- HfAu3NaTe4 (P-43m, no. 215), +2.4% biaxial strain in the (001) plane: r2SCAN average electron effective mass 0.13 m_e
- YGe2TaO8 (I-4m2, no. 119), +1.5% uniaxial strain along [001]: PBEsol mean transverse normal strain -0.470 %
- Cu9Ca2Sr (R-3m, no. 166): PBEsol volume per atom 15.8 Å³/atom
- Cu3SrBa2As3 (R32, no. 155), R32 order with 42% unlike pairs: HSE12s (remark: doubtful: it includes the strain energy of another functional's geometry) ΔE relative to the R32 ordered structure (67% unlike pairs) -3.694 meV atom⁻¹
- Bi6S2Te7 (C2/m), -4.5% biaxial strain in the (100) plane, other dimensions held: PET-MAD-S 1.6+D3(BJ) (machine-learned potential) strain energy E_s 39.47 meV atom⁻¹, half-trace of the in-plane stress tensor (compression negative) -4.988 GPa
- Ni4Pt3 (C2/m, no. 12): PBEsol+DMFT long-time d-shell moment in the paramagnet (maximum over sites) 0.348 μ_B, largest instantaneous d-electron local moment 1.064 μ_B, quasiparticle mass renormalization 1.796
- RbK2Cu3P2 (R-3m), +2.25% uniaxial strain along [11-20]: TASK theoretical direct gap E_g,dir 1.939 eV
- Si (I4/mmm, no. 139): HSE06 volume per atom 14.2 Å³/atom [expt.: Si (Fd-3m): volume = 20.02 Å³/atom (298 K, diffraction)]
- Cd2BO3F (R-3c, no. 167): AM05 formation energy from the elements -1.75 eV per atom
- BaSnF6 (Fm-3m): r2SCAN volume per atom 23.7 Å³/atom
- MoW2SiC4 (P3m1, no. 156), P3m1 order with 10% unlike pairs: r2SCAN formation energy from the elements 0.29 eV per atom
- C28H12F4N4O2S2 (P-1, no. 2), at 2 GPa: rVV10 (remark: doubtful: the gap is so narrow that the bands may be inverted) average electron effective mass 1.42 m_e
- pyrochlore Ta2Ca2O7, +2% biaxial strain in the (001) plane: r2SCAN volume per atom 13.3 Å³/atom [expt.: unstrained Ta2Ca2O7 (Fd-3m): volume = 12.67 Å³/atom (diffraction)]
- MgGeTe2 (P4/mmm, no. 123): r2SCAN formation energy from the elements -0.50 eV per atom
- NiCo2Fe (P4/mmm, no. 123): PBEsol formation energy from the elements -0.02 eV per atom
- KHg2Cl5 (Immm): PET-MAD-S 1.6 (machine-learned potential) lowest q = 0 optical phonon frequency ν_opt (minus sign if imaginary) -71.20 1/cm
- PtCaO3 (P6_322, no. 182): r2SCAN+D3(BJ) (remark: doubtful) hole eff. mass (directional harmonic avg.) 2.340 m_e
- FeNi7B4 (Cmm2): HSE06 (remark: doubtful) volume per atom 8.8 Å³/atom
- TiRu2MoN4 (P3m1): PBEsol volume per atom 9.8 Å³/atom
- HgSbP (R3m, no. 160), on the lattice of HgAsP: HISS+SOC (remark: doubtful: it relaxed to a cell whose proportions differ from the given one's by over 8%) theoretical band gap E_g 0.64 eV
- Al3Sc2BN6 (R3, no. 146), +2% biaxial strain in the (0001) plane: MACE-MPA-0 (machine-learned potential) half-trace of the in-plane stress tensor (compression negative) 4.263 GPa
- MoTa4Si3C8 (P3m1, no. 156): PBEsol formation energy from the elements 0.14 eV per atom
- Mn2LaSiN (Cmcm, no. 63), -0.75% uniaxial strain along [100]: PBEsol+DMFT long-time d-shell moment in the paramagnet (maximum over sites) 3.533 μ_B, largest instantaneous d-electron local moment 3.745 μ_B
- GaPdRhMn (F-43m, no. 216): revTPSS magnetization M 1.12 Bohr magnetons per atom